With MACE-MPA-0 (machine-learned potential), we obtain for Ni3In2Au (P6/mmm) an arithmetic mean of the Voigt and Reuss shear moduli of 39.53 GPa, an isotropic Young's modulus in the Voigt–Reuss–Hill (VRH) scheme of 105.1 GPa, a C11 of 157.2 GPa, a C12 of 89.61 GPa, a C13 of 59.65 GPa and a C33 of 193.7 GPa. Calculations on orthorhombic ZnCdTi4O10 (Amm2, no. 38) with HSEsol yield an average volume per atom of 13.5 A^3/atom. Calculations on cubic Ni3PdGa8 (Pm-3m, no. 221) with PBEsol yield a formation energy from the elements of -0.37 eV atom⁻¹. With PBEsol, we obtain for orthorhombic Zr5Al (Cmmm, no. 65) a bulk modulus K of 102 GPa. Calculations on gray tin (elemental tin) (applied [110]–[001] shear of +4.5%) with PBEsol yield a D(E) averaged from about 0.2 eV below to about 0.2 eV above EF of 0.081 states/eV per atom, an E_strain of 5.321 meV per atom and a shear stress component of 1.173 GPa. With rSCAN, we obtain for A15 Nb3Pt (Pm-3n) an average volume per atom of 17.2 A^3/atom. Experimentally, it has a volume of 17.16 Å³/atom (diffraction). Calculations on monoclinic Sn4SiGe3 (Cm, no. 8) with PBEsol+D3 yield a computed band gap of 0.00 eV. Calculations on orthorhombic Zn3HgS3Te (Pmm2, no. 25) (same cell size and shape as Cd3HgS3Te) with PBEsol+D3(BJ) yield a computed band gap of 0.00 eV.